Simulation summary

AuNiO₂ (No. 194), uniaxial strain ε = +1.5% along [11̄00]
functional: DFT (PBEsol)
density of states within about 0.2 eV of the Fermi energy: 0.529 states/eV per atom
spin polarization around the Fermi energy: 58.75 %
largest single-site spin moment (m_max): 0.652 μ_B
strain energy per atom: 0.728 meV per atom
tension-positive uniaxial stress: 1.726 GPa

AlN (No. 216), -1% (111) biaxial strain
functional: PW91
remark: without LO-TO splitting
highest optical phonon frequency at Γ: 657 1/cm
experiment: AlN (F-43m): highest zone-centre phonon = 646 cm⁻¹ (film, infrared spectroscopic ellipsometry)

ordered Zn₀.₅Cd₀.₅Te (No. 160), +2.25% (0001) biaxial strain
functional: bond-order (force field)
average volume per atom: 31.5 Å3/atom

Mg₃Cd₃SeTe₅ (No. 156), +3.6% (101̄0) biaxial strain
functional: PET-MAD-S 1.6 (machine-learned potential)
strain energy per atom: 15.49 meV per atom
average of the two in-plane principal stresses (tension taken as positive): 2.061 GPa

B2 TaRu (No. 221)
functional: SCAN
average volume per atom: 15.5 Å3/atom
experiment: volume = 16.19 Å³/atom (diffraction)

TaSe2, sheet, -2% biaxial strain in its plane
functional: DFT (PBEsol)
vacuum work function: 5.36 eV

Pb₃S₂Te (No. 139), uniaxial strain ε = -0.5% along [001]
functional: DFT-LDA
average volume per atom: 27.4 Å3/atom

antifluorite K₂SnCl₆
functional: DFT (PBEsol)
average volume per atom: 27.1 Å3/atom
experiment: volume = 27.64 Å³/atom (diffraction)

ordered Ga₀.₅Al₀.₅As₀.₅Sb₀.₅ (No. 156), -1.5% (0001) biaxial strain
functional: PBE+D3
average volume per atom: 25.8 Å3/atom

ordered TiTa₀.₅Nb₀.₅Ru₂ (No. 123), +2.4% biaxial strain parallel to (001), zero out-of-plane strain
functional: DFT (PBEsol)
density of states within about 0.2 eV of the Fermi energy: 0.827 states/eV per atom
average of the two in-plane principal stresses (tension taken as positive): 11.55 GPa

hexagonal BN, uniaxial strain ε = -3% along [11̄00]
functional: vdW-DF-C09
strain energy per atom: 21.98 meV per atom
tension-positive uniaxial stress: -27.41 GPa

antifluorite K₂O
functional: PET-OMAD-S (machine-learned potential)
polycrystalline longitudinal sound velocity: 4.382 km s⁻¹
S-wave velocity of the polycrystalline material: 2.258 km s⁻¹
Θ_D (elastic): 272.2 K

HfZr₂CN₂ (No. 164)
functional: DFT (PBEsol)
E_form: -1.67 eV atom⁻¹

Nb₃VO₈ (No. 65), uniaxial strain ε = -1% along [010]
functional: r2SCAN meta-GGA
remark: not the ground state
density of states within about 0.4 eV of the Fermi energy: 0.287 states/eV per atom
spin polarization around the Fermi energy: 62.72 %
strain energy per atom: 1.447 meV per atom
tension-positive uniaxial stress: -4.006 GPa

CoPd₃Ni₂ (No. 38)
functional: TPSS
remark: doubtful: it includes the strain energy of another functional's geometry
E_form: 0.10 eV atom⁻¹

GeInSbSe4 (R3m)
functional: PBE+D3(BJ)
mass per unit volume: 6.141 g/cm3
nearest-neighbor distance averaged over all atoms: 2.679 Å
a-axis lattice constant: 3.843 Å
c: 39.65 Å
mean In-site bond distance (CN = 3): 2.638 Å

ScGaO3 (R-3)
functional: MACE-MPA-0 (machine-learned potential)
E_form: -2.80 eV atom⁻¹

L12 TaCo₃ (No. 221), -1.5% (110) biaxial strain
functional: r2SCAN+rVV10
density of states within about 0.2 eV of the Fermi energy: 0.683 states/eV per atom
mean magnitude of the group velocity on the Fermi surface: 3.112 10⁵ m/s

ordered Cs₀.₅Rb₀.₅Fe₂As₂ (No. 12), opposite spins on successive (110) layers
functional: DFT (PBEsol)
average volume per atom: 21.2 Å3/atom

MnSi₂ (No. 140)
functional: optB86b-vdW
density of states within about 0.2 eV of the Fermi energy: 0.594 states/eV per atom

B2 AuZn (Pm-3m)
functional: DFT (PBE)
polycrystalline Poisson's ratio ν (Hill average): 0.419

LiTaO₃ (No. 63)
functional: HSE06@PBE
calculated E_g: 5.52 eV
experiment: LiTaO3 (R3c): band gap = 4.7 eV

ordered ZnGa₀.₅Al₁.₅O₄ (No. 8)
functional: DFT (PBE)
mass per unit volume: 4.713 g/cm3
nearest-neighbor distance averaged over all atoms: 1.920 Å
a-axis lattice constant: 17.28 Å
b-axis lattice constant: 3.110 Å
c: 5.398 Å
conventional-cell β: 95.96 degrees

InAl₂As₂Sb (No. 156)
functional: vdW-DF-cx
remark: doubtful: the gap is so narrow that the bands may be inverted
conduction-band effective mass: 0.04 m0

Mn2FeNi3 (Pmmm), +2.25% shear strain between [010] and [100]
functional: DFT (PBEsol)
net magnetic moment μ: 1.90 Bohr magnetons per atom

Hf₂SnSe₆ (No. 71)
functional: MACE-MPA-0 (machine-learned potential)
average volume per atom: 24.0 Å3/atom

LuCu₅ (No. 216), -2% (001) biaxial strain
functional: PET-OMAD-S (machine-learned potential)
strain energy per atom: 6.413 meV per atom
average of the two in-plane principal stresses (tension taken as positive): -3.935 GPa

CdSb₄ (No. 14)
functional: DFT (PBEsol)
average volume per atom: 31.5 Å3/atom

ZrMoP (No. 189)
functional: DFT (PBEsol)
D(E_F): 0.438 states/eV per atom

Tl₂LiInCl₆ (No. 164), at p = 6 GPa
functional: rSCAN
calculated minimum vertical band gap: 3.598 eV

CeAl4 (I4/mmm)
functional: DFT (PBEsol)
mass per unit volume: 4.151 g/cm3
nearest-neighbor distance averaged over all atoms: 2.689 Å
a-axis lattice constant: 4.189 Å
c: 11.31 Å
mean Ce-site bond distance (CN = 16): 3.366 Å
experiment: density = 4.253 g/cm³ (tetragonal, X-ray density), a = 4.374, c = 10.12 Å (D1_3 type, body-centred tetragonal, X-ray diffraction)

MoS₂, sheet, uniaxial strain of +2% parallel to the shortest primitive vector, no Poisson relaxation
functional: HSE06 hybrid DFT
calculated E_g: 1.94 eV